DFT results

Compound; Symmetry; Case; Theory; Theoretical bandgap energy [eV]; experiment
orthorhombic SrSnO3; #74; (001) plane strained biaxially by +1.5%, remaining dimensions unchanged; HSE06@PBE; 2.70; unstrained SrSnO3 (orthorhombic perovskite, Pnma): band gap 4.27 eV (indirect)
Mo2Ti2S7Se; P3m1; -; DFT (PBE); 0.00; -
cubic AsTe; #216; -; r2SCAN meta-GGA; 0.00; -
InAl2P3; P3m1; at 2 GPa; PBE+D3(BJ); 1.18; -
hexagonal Sc2LuAlO6; #187; +3% uniaxial deformation along [0001]; DFT (PBEsol); 3.39; -
trigonal CrFeAs2; #164; +0.5% (0001) biaxial strain; DFT (PBE); 0.00; -
rhombohedral ordered Mg0.2Cd0.2Zn0.6S; #160; -; DFT-LDA; 1.61; -
trigonal ordered Sc0.5Ga0.25Al0.25N; #156; at a pressure of 3 GPa; WC; 2.60; -
cubic ordered Al0.75Sc0.25N; #215; +1.6% uniaxial deformation along [110]; r2SCAN meta-GGA; 3.69; -
ordered GaTe0.5Se0.25S0.25; -; ultrathin sheet, ε = +2% along the shortest lattice translation, zero transverse strain; DFT (PBEsol); 1.34; -
orthorhombic HfVTi2O8; #65; in the HfNbTi2O8 lattice; DFT (PBE); 0.00; -
NbAs; I41md; +3.6% uniaxial strain along [001]; PW91; 0.00; unstrained NbAs (I41md): band gap 0 eV (metallic, no gap)